When rock-salt silver chloride is calculated with DFT (r2SCAN) (remark: without LO-TO splitting), the highest zone-center phonon is 115 cm-1. When it is measured, the highest zone-centre phonon is 105 cm⁻¹ (290 K, far-infrared reflection).
When K2MgH2F2 in I4/mmm is calculated with hybrid DFT (HSE06), the calculated least direct gap is 6.10 eV.
We ran DFT (r2SCAN) on CaIr2B2 in Fddd and found that its spin polarisation of the current, negative for the minority spin is 0.0 %, its lowest plasma frequency of any direction is 1.96 eV, its highest plasma frequency of any direction is 3.01 eV, its resistivity times mean free path is 41.8 10⁻¹⁶ Ω m², its resistivity times mean free path, along the best axis is 27.8 10⁻¹⁶ Ω m² and its resistivity times mean free path, along the worst axis is 65.4 10⁻¹⁶ Ω m².
We ran DFT-PBEsol on K7Na3Cl10 in Cmmm and found that its electronic permittivity is 2.43, its lowest optical vibration at Γ is 29 cm⁻¹, its highest vibration at Γ, with the longitudinal shift is 226 cm⁻¹ and its frequency of Na in step with its own copies is 94 cm⁻¹.